Computed values

| crystal | symmetry | system | theory | remark | result | expt. |
|---|---|---|---|---|---|---|
| CoNbTe2 | #64 | - | DFT-PBE | - | calculated E_g 0.0 eV | - |
| NiPd2Be2 | #139 | - | DFT-PBE | - | majority-minus-minority spin polarisation of the current 0.0 % | - |
| CaZrGeO5 | #2 | - | DFT-r2SCAN | - | calculated density 4.43 g/cm³; decomposition energy (negative if stable) 10 meV atom⁻¹; E_coh per atom 6.21 eV/atom | - |
| BaF2 | P-62m | - | DFT-r2SCAN | without LO-TO splitting | highest phonon wavenumber at q = 0 (without LO–TO splitting) 348 cm-1 | BaF2 (fluorite, Fm-3m): highest zone-centre phonon 240.9 cm⁻¹ (single crystal, 300 K, Raman spectroscopy) |
| Ni3InC | Pm-3m | - | DFT-r2SCAN | - | flat-surface solar absorptance 52 %; −ε′/ε″ (633 nm) 0.00; reflectance at 633 nm 45 %; T_vis (daylight, 10 nm thick film) 39 %; 633 nm reflectivity contrast between light polarizations 0 points; ⟨ε_2^inter⟩ (λ = 800–2500 nm) 24.6 | - |
| Na2AlBS4 | #13 | - | DFT-r2SCAN | - | electronic part of the relative permittivity (ε_el) 4.14 | - |
| CaPb2F6 | #189 | - | DFT-r2SCAN | - | ΔE_f -3.1 eV/atom | - |
| ordered Na0.5Li0.5B6C | #6 | - | DFT-r2SCAN | - | atomic volume 8 Å3/atom | - |
| Y2Ti3O9 | P1 | - | a learned potential, on a structure that the potential relaxed and DFT didn't | - | V_MLIP (MLIP-relaxed geometry, not DFT-relaxed) 11.68 Å3/atom; energy of formation ΔE_f from a machine-learned interatomic potential at the geometry optimized with that potential rather than DFT -3.524 eV/atom; energy relative to competing phases from a machine-learning potential, on a geometry optimized with the potential but not with DFT 70 meV atom⁻¹ | - |
| PbReO4Cl | Pmn21 | - | r²SCAN+rVV10 | - | atomic volume 17 Å3/atom | volume 17.10 Å³/atom (173 K, diffraction) |
| Rb2SbCl2F3 | #36 | - | DFT-r2SCAN | - | atomic volume 25 Å3/atom | - |
| Cs2SiP2 | Ibam | - | r²SCAN+rVV10 | - | lowest zone-centre optical mode frequency 43 cm-1; highest phonon frequency at Γ with the non-analytical term correction 482 cm-1 | - |
| HfTa15O35 | #38 | wavelength: 633, thickness: 10 | r²SCAN, for the best-conducting or the mean polarisation | - | lowest plasmon energy for the most conductive or the average polarisation 2.09 eV | - |
| TlSnF5 | #83 | - | r²SCAN+rVV10 | - | calculated density 5.58 g/cm³; decomposition energy (negative if stable) 18 meV atom⁻¹; E_coh per atom 4.01 eV/atom | - |
| TiNb3W2O7 | #47 | - | DFT-r2SCAN | - | ΔE_f -2.0 eV/atom | - |
| Li2CeN2 | #164 | - | DFT-r2SCAN | - | net magnetization 0.0 μB per atom | - |
| BaHfTe4 | #12 | - | r²SCAN+rVV10 | - | net magnetization 0.0 μB per atom | - |
| Sr2Pb2Ti3O10 | #44 | - | rev-vdW-DF2 | - | atomic volume 13 Å3/atom | - |
| CsCu2Cl3 | #63 | - | DFT-HSE06 | - | calculated E_g 3.4 eV | CsCu2Cl3 (Cmcm): optical gap 4.33 eV (film, 90 K, optical absorption) |
| SrCaNF | #216 | - | DFT-HSE06 | - | calculated E_g 2.6 eV | - |
| NaIn2Sn | P4/mmm | - | DFT-r2SCAN | - | atomic volume 25 Å3/atom | - |
| Li2CaS2 | #164 | - | r²SCAN+rVV10 | - | atomic volume 18 Å3/atom | - |
| BaY2S4 | #62 | - | DFT-r2SCAN | - | ΔE_f -2.5 eV/atom | - |
| WOBr3 | P21/c | - | DFT-HSE06 | - | calculated E_g 1.2 eV | - |